Calculated properties

Compound	Space group	System	Theory	Remark	Result	lab value
MnP-type PdSi	Pnma	-	rev-vdW-DF2	-	volume per atom 14.9 Å^3/atom	volume = 14.65 Å³/atom (diffraction)
Pca2₁ ZrO2 with Ca on 3.12% and Ta on 6.25% of the cation sites	-	stress-free, one Zr29Ta2CaO64 SQS, most favourable unconstrained ferroelectric reversal path identified in a cell of 32 f.u.	HSE06 on r2SCAN+rVV10 geometries	-	calculated band gap (at the transition state) 5.47 eV	-
a-InGaZnO4 obtained at a quenching rate of 3 K ps⁻¹	-	In atom (bonded to 5 O; 2.65 Å from the defect) at interstitial H (charge -1; as a hydroxyl; nearest metals Ga at 2.4 Å, In at 2.7 Å, Ga at 2.7 Å, In at 2.9 Å and Ga at 3.2 Å)	DFT-r2SCAN	not checked against measurements; a learned potential made the glass; it may ionize in a larger cell; metals trap two of the electrons, and in HSE06 such forms are almost never as stable as charge +1; without the cell's charged background, about 0.2 eV higher per unit of positive charge; with the core hole its sign may differ	In 1s binding energy shift in the initial-state approximation, relative to the In mean in the pristine film 0.05 eV; initial-state ΔBE(In 1s) vs. the same atom without the defect 0.01 eV	-
clean (111) facet of Pt	-	bis(cyclopentadienyl)ruthenium adsorbed, 10 Pa gas pressure, 1.07 nm² cell	transition-state theory on optB88-vdW//r2SCAN+rVV10	not checked against measurements; crowded by its periodic images; its electronic state is in doubt; the adsorbed molecule has a nearly broken bond	log10 θeq of the intact molecule at 250 °C, neglecting reactions 0.0	-
reaction Si3H8* + I* → SiH3SiH2SiH2* + HI* on Si-terminated TaSi2(10-12)	-	-	optB88-vdW//rev-vdW-DF2	the same calculation in rev-vdW-DF2 missed its lab check; the surface itself rearranges; only an estimate, as no saddle converged	transition-state energy relative to the separately adsorbed reactants 1.25 eV	-
the gas-phase reaction Zr(vinyl)Cl3 → ZrHCl3 + C2H2	-	-	ωB97M-V//PBE0-D3(BJ)	not checked against measurements	heat of reaction at 298 K (ΔH, negative if exothermic) 195.8 kJ mol⁻¹; Gibbs free energy change of the reaction at 298 K and 1 bar 156 kJ mol⁻¹; Gibbs free energy change of the reaction at 500 K and 1 bar 127 kJ mol⁻¹; Gibbs free energy change of the reaction at 700 K and 1 bar 98 kJ mol⁻¹	-
In-doped wurtzite GaN with In on 4.17% of cation sites	-	zero stress, single Ga46In2N48 SQS, homogeneous polarization switching via the nonpolar h-BN-like phase	DFT-r2SCAN	the same calculation in r2SCAN+rVV10 missed its lab check; real films switch at far lower fields	Ec,int from the path's maximum slope, forward direction 38.4 MV/cm; intrinsic coercive field from the maximum slope of the switching path, backward 38.3 MV/cm	-
diamond cubic Si	Fd-3m, cubic	Nb interstitial (Nb(i)), charge +1, spin 1, about C3v symmetry, nucleus: Nb with 10 Si at 2.44 to 2.81 Å, part of the defect and with the most spin	PBEsol on HSE06 geometries	not checked against measurements; sensitive to the k-mesh	eQV_zz/h of the ⁹³Nb nucleus 13.8 MHz	-
C2 surface species on an Al3Ti(110) slab with aluminum termination	-	-	rev-vdW-DF2	this method missed its lab check	formation energy ΔEf with respect to gaseous CH4 and H2 3.57 eV	-
wurtzite-type AlN with boron on 8.33% of the cation sites, filling adjoining basal planes sequentially	-	fully relaxed Al44B4N48 supercell	DFT-r2SCAN	the same calculation in r2SCAN+rVV10 missed its lab check	k_t² 6.1 %	-
surface-chlorinated monoclinic HfO2(-111) (Cl coverage: 9.2 atoms/nm²)	-	reaction HfI3* + Cl* + HI(g) → HfI4* + HCl(g) at a top Hf atom (originally bonded to 4 O and 3 Cl), in-plane supercell area: 1.31 nm2	HSE06-D3(BJ)//r2SCAN+rVV10	not checked against measurements; includes the strain of a crowded layer; may include a rearrangement of the surface	ΔE of ligand uptake 0.01 eV	-
α-quartz SiO2	P3_221, trigonal	N atom occupying an O lattice site (NO), total magnetic moment 1 μB for q = 0 and 0 μB for q = -1	DFT-r2SCAN	such barriers missed their lab check, and real ones can be far lower	ΔEb for electron capture, q = 0 (classical, from potential energy curves along the configuration coordinate) 1.10 eV; Marcus-theory energy barrier to electron capture, initial charge 0 1.18 eV; Marcus hole-capture barrier, q = -1 0.53 eV	-